DFT results

A free-standing 2D crystal of InS was studied in PBEsol+D3(BJ) (remark: doubtful), where its hole mass (harmonic mean over directions) equals 2.872 m_e.
Within DFT-PBE, PtF2 [P4_2/mnm, No. 136] (remark: doubtful: the cells may be in different spin or electronic states, so their differences needn't come from the stated change) is found to have a density of states within about 0.2 eV of the Fermi level of 0.705 states/eV per atom.
Within PBE+D4, rocksalt LiBr is found to have a volume of 20.0 Å³ per atom. As measured, LiBr (Fm-3m) has a volume of 20.81 Å³/atom (diffraction).
Within SevenNet-l3i5+D3(BJ) (machine-learned potential), BaZrSi2O7 [Imma] is found to have a volume of 10.8 Å³ per atom.
Within PET-MAD-S 1.6 (machine-learned potential), LuReNiAl [F-43m] (+3.6% biaxial strain in the (001) plane, other dimensions held) is found to have an energy relative to the unstrained cell of 38.94 meV/atom and a mean in-plane stress, positive in tension of 10.58 GPa.
CdZrO3 [R3c, No. 161] (-0.5% biaxial strain in the (10-10) plane) was studied in DFT-PBEsol, where its volume equals 12.8 Å³ per atom.
MnPO4 [Cmcm, No. 63] was studied in DFT-PBE, where its magnetic moment equals 0.67 μB per atom.
quartz-type BPO4 was studied in DFT (LDA), where its lowest optical phonon at the zone centre (negative if imaginary) equals 88.77 cm⁻¹, its mean electronic relative permittivity equals 2.846, its long-wavelength refractive index (mean over directions) equals 1.687 and its birefringence (extraordinary less ordinary index) equals 0.018. Experimentally, it has a refractive index of 1.642 (quartz type, at 589 nm). Experimentally, BPO4 (I-4) has a size of the birefringence of 0.0056 (at 589 nm). Experimentally, BPO4 (tetragonal I-4) has an electronic permittivity of 2.7 (single crystal, in the basal plane, 300 K, FTIR reflectivity).
Within PBE+D3(BJ), MgSnO2 [P4mm, No. 99] (at 2 GPa) is found to have a volume of 15.8 Å³ per atom.
W4S7Te [P3m1, No. 156] was studied in PBE+D3(BJ), where its lattice constant a equals 3.193 Å, its lattice constant c equals 24.67 Å, its density equals 8.288 g/cm³, its mean distance to the nearest neighbour equals 2.437 Å, its shortest distance from W to its first shell of neighbours equals 2.399 Å and its longest distance from W to its first shell of neighbours equals 2.705 Å.
B4N3P [Cm, No. 8] (+1.2% shear strain between [010] and [100]) was studied in MACE-MPA-0 (machine-learned potential), where its energy relative to the unstrained cell equals 0.431 meV/atom and its shear stress equals 1.536 GPa.
Within rev-vdW-DF2, Pb2ZrTiO6 [Pmm2, No. 25] (-0.75% biaxial strain in the (001) plane) (remark: doubtful) is found to have a hole mass (harmonic mean over directions) of 0.520 m_e.
LiI [Fm-3m] (-3% biaxial strain in the (001) plane, other dimensions held) was studied in MACE-MPA-0+D3(BJ) (machine-learned potential), where its energy relative to the unstrained cell equals 9.068 meV/atom and its mean in-plane stress, positive in tension equals -2.080 GPa.
SnSiC2 [P3m1] (P3m1 order with 12% unlike pairs) was studied in DFT-PBEsol, where its formation energy equals 0.41 eV per atom.
V5Si2C [I4/mcm, No. 140] was studied in DFT-PBE, where its largest spin moment on one atom equals 0.000 μB.
Within r²SCAN0, PbSrTi2O6 [P4mm, No. 99] is found to have a theoretical band gap of 4.34 eV. Measurements on Pb0.5Sr0.5TiO3 (alloy) find an optical gap of 3.55 eV (film).
A free-standing 2D crystal of TlBr (+1.6% biaxial strain in its plane) was studied in PET-OMAD-S (machine-learned potential), where its lowest optical phonon at the zone centre (negative if imaginary) equals 19.24 cm⁻¹.
Within WC, CsLaSn2S6 [P4/mmm, No. 123] is found to have a theoretical band gap of 0.00 eV.
CdGeN2 [R3m, No. 160] (at 12 GPa) was studied in DFT-PBEsol, where its lattice constant a equals 3.185 Å, its lattice constant c equals 17.02 Å, its density equals 7.096 g/cm³, its mean distance to the nearest neighbour equals 1.886 Å and its mean distance from the Cd site to its 4 nearest neighbours equals 2.140 Å.
Within RPBE, In5AlP6 [Cm, No. 8] (+3% uniaxial strain along [001], other dimensions held) is found to have a hole mass (harmonic mean over directions) of 0.170 m_e.
AuCd [P6_3/mmc, No. 194] was studied in DFT-r2SCAN, where its density of states within about 0.2 eV of the Fermi level equals 0.253 states/eV per atom and its mean Fermi velocity equals 11.75 10⁵ m/s.
Within DFT-PBEsol, HfSiSe [P4/nmm, No. 129] is found to have a volume of 17.6 Å³ per atom. Measurements on HfSiSe (P4/nmm) find a volume of 18.27 Å³/atom (diffraction).
Within DFT-PBE, Zn5S2SeTe2 [C222] is found to have a formation energy of -0.61 eV per atom.
Fe3CoNi8 [Pmmm] (-1.2% biaxial strain in the (001) plane) was studied in MACE-MPA-0 (machine-learned potential), where its volume equals 11.1 Å³ per atom.
Ba2AlTaO6 [P4/mmm, No. 123] was studied in DFT-PBE, where its static dielectric constant equals 49.2.
KNaSbNbO6 [F-43m, No. 216] (-1.5% biaxial strain in the (110) plane) was studied in DFT-PBE, where its lowest optical phonon at the zone centre (negative if imaginary) equals -79.47 cm⁻¹, its mean electronic relative permittivity equals 4.668 and its long-wavelength refractive index (mean over directions) equals 2.161.
Within DFT-HSE06, CdSnO3 [Pnma, No. 62] is found to have a theoretical smallest direct gap of 2.496 eV. As measured, it has a band gap of 3.0 eV (powder).
Within DFT-PBE, Li6SbPTe8 [Amm2] is found to have a volume of 29.3 Å³ per atom.
Mg2CdZn3O6 [Cm, No. 8] was studied in DFT-PBE (remark: doubtful: the differences between the cells may be largely numerical noise or rounding), where its electron effective mass equals 0.20 electron masses.
YSc4GaN6 [P4mm, No. 99] was studied in DFT-PBEsol, where its lattice constant a equals 3.189 Å, its lattice constant c equals 13.68 Å, its density equals 5.043 g/cm³, its mean distance to the nearest neighbour equals 2.156 Å, its shortest distance from N to its first shell of neighbours equals 2.027 Å and its longest distance from N to its first shell of neighbours equals 2.508 Å.
ZrMoP [P-62m, No. 189] (-1.6% biaxial strain in the (0001) plane) was studied in DFT-PBE (remark: doubtful: it includes the strain energy of another functional's geometry), where its energy relative to the unstrained cell equals 23.04 meV/atom.
Within revPBE, vacancy-ordered double perovskite Rb2WCl6 (-2% biaxial strain in the (111) plane) is found to have a density of states within about 0.2 eV of the Fermi level of 1.421 states/eV per atom.